First-principles data

| Crystal | Symmetry | lab value | Functional | Theoretical bandgap [eV] |
|---|---|---|---|---|
| MnZr₃Se₇ | P3̄ | - | r2SCAN+rVV10 | 0.62 |
| ilmenite NaSbO3 | R-3 | band gap = 3.6 eV (ilmenite) | HSE06 | 4.40 |
| La₃BiO₆ | Ia3̄ | - | HSE06 | 3.52 |
| CoAlF6 | Fm-3m | - | HSE06 | 3.84 |
| Gd2UO6 | P-3m1 | - | HSE06 | 3.22 |
| RaCN₂ | R3̄m | - | r2SCAN+rVV10 | 2.64 |
| CsCuMoS₄ | I4̄ | - | HSE06 | 2.17 |
| AgCuCdGeSe₄ | I4̄ | - | HSE06 | 0.82 |
| double perovskite Sr₂ZnIrO₆ | P2₁/c | - | HSE06 | 1.77 |
| ordered InPSe₁.₅S₂.₅ | P2₁ | - | an optimally tuned hybrid with spin-orbit coupling | 3.37 |
| HfTa₇O₂₀ | P1 | - | HSE06 | 1.71 |
| Rb₂HfTe₃ | P2₁/c | - | r2SCANh | 0.97 |
| SiC | Pbam | SiC (4H, P63mc): band gap = 3.26 eV (indirect) | GW (G0W0@r2SCAN) | 3.59 |
| NaLa7Bi7IO32 | P2 | - | HSE06 | 2.32 |
| Ca₃SiO | Pnma | band gap = 0.87 eV (powder, diffuse reflectance) | HSE06 | 0.57 |
| AgAuSc2O4 | Pmmn | - | r²SCAN | 2.41 |